DFT results

formula; space group; case; theory; remark; result; lab value
Hf2GeSiO8; No. 82; ε_biax = +1.5% in the (001) plane; GGA-PBEsol; -; "strain-induced change in total energy 6.640 meV per atom; mean biaxial stress (tension positive) 7.328 GPa"; -
Ga2AlPAs2; No. 44; ε_biax = -2% in the (010) plane; HSE06@PBE; -; calculated bandgap energy 1.71 eV; -
DyPo; No. 166; -; r²SCAN; -; "electronic density of states near the Fermi level (within about 0.4 eV) 2.226 states/eV per atom; largest local spin magnetic moment μ_spin 4.226 μ_B"; -
neon; No. 225; -; vdW-DF3-opt2; -; volume per atom 19.2 Å^3/atom; -
MgGa; C2/m; -; PET-OMat-S (machine-learned potential); doubtful: it relaxed to a cell whose proportions differ from the given one's by over 8%; volume per atom 19.6 Å^3/atom; MgGa (I41/a): volume 19.16 Å³/atom (diffraction)
C6H6N2O2Te; No. 2; under 1.5 GPa pressure; rVV10; doubtful; hole effective mass mh* harmonically averaged over directions 1.904 m0; -
CaLaCu2Pb2; No. 164; -; HSE; -; electronic density of states near the Fermi level (within about 0.2 eV) 0.360 states/eV per atom; -
TiZr2S5Se; No. 8; -; HSE06+D3(BJ); -; "optical absorption threshold at 10 per micron 1.897 eV; reflectance at 589 nm 37.02 %; RI at 589 nm 3.906; imaginary part of the refractive index at 589 nm 0.862; RI at 193 nm 2.242; imaginary part of the refractive index at 193 nm 1.790"; -
SrAuGe2; No. 63; -; r2SCAN+rVV10; -; electronic density of states near the Fermi level (within about 0.2 eV) 0.367 states/eV per atom; -
AgAuSn8; No. 21; -; BEEF-vdW; -; "reflectance at 589 nm 76.48 %; RI at 589 nm 2.354; imaginary part of the refractive index at 589 nm 5.365; RI at 193 nm 0.483; imaginary part of the refractive index at 193 nm 1.850"; -
SrAu5Zn; I-4m2; -; PET-MAD-S 1.6 (machine-learned potential); -; "C11 79.53 GPa; C12 130.6 GPa; C13 65.10 GPa; C33 166.5 GPa; C44 16.73 GPa"; -
SrHOF; P63mc; -; GGA-PBEsol; -; average electron effective mass 0.49 m0; -